First-principles data

According to GGA-PBE, the cobalt manganese arsenide CoMnAs2 in No. 31 has a net moment of 0.31 μB/atom.

At the AM05 level, ordered TiPtGe0.5Si0.5(11-20) in No. 160 (10.4 Å thick film) shows an electron affinity of 3.73 eV.

At the GGA-PBEsol level, a neutral Pt antisite on the Ru site (PtRu) in Ru3Pt intermetallic in No. 221 (32-atom supercell, Pt-rich conditions) (remark: doubtful) shows a defect formation energy of -0.06 eV.

At the GFN1-xTB (tight binding) level, a neutral S vacancy (site 2 of 3) in W3MoS3Se5 in P3m1 (36-atom cell) shows a calculated widest gap near the Fermi level of 0.515 eV and a calculated gap between filled and empty levels of 0.515 eV.

At the r²SCAN level, S substituting for B in Re7B3 in P63mc (16.7% S) shows a density of states within about 0.4 eV of the Fermi level of 0.537 states/eV per atom.

According to PBE+D3(BJ), a 2D form of SnSSe in No. 12 (2 monolayers) has an electron affinity of 5.27 eV.

At the GGA-PBEsol level, the (010) facet of modderite (CoAs) (6.9 Å thick film) shows a density of states within about 0.4 eV of the Fermi level of 0.859 states/eV per atom.

According to GGA-PBEsol, the (110) surface of Mg3ZnO4 in P4/mmm (6.3 Å film) has a surface energy of 0.94 J/m2.

At the rev-vdW-DF2 level, a 2D form of GeSb2Se4 in No. 160 (1 monolayer) (remark: doubtful: the gap is so narrow that the bands may be crossed or inverted) shows a calculated band gap of 0.07 eV.

According to DFT-LDA, a neutral vacancy on the O sublattice (VO) in tetragonal LaNbO4 (supercell of 24 atoms) has a calculated widest gap near the Fermi level of 2.821 eV and a calculated gap between filled and empty levels of 1.031 eV. In the lab, undoped LaNbO4 (monoclinic fergusonite, C2/c) shows a band gap of 4.35 eV (powder, UV-vis diffuse reflectance).

At the r²SCAN level, ordered In0.5Ga0.5P0.5As0.5(010) in No. 8 (10.2 Å thick film) (remark: doubtful: it includes the strain energy of another functional's geometry) shows a surface energy of 0.68 J/m2.

According to AM05, the (110) surface of rock-salt ZrN in Fm-3m (6.4 Å film) has a density of states within about 0.2 eV of the Fermi level of 0.433 states/eV per atom.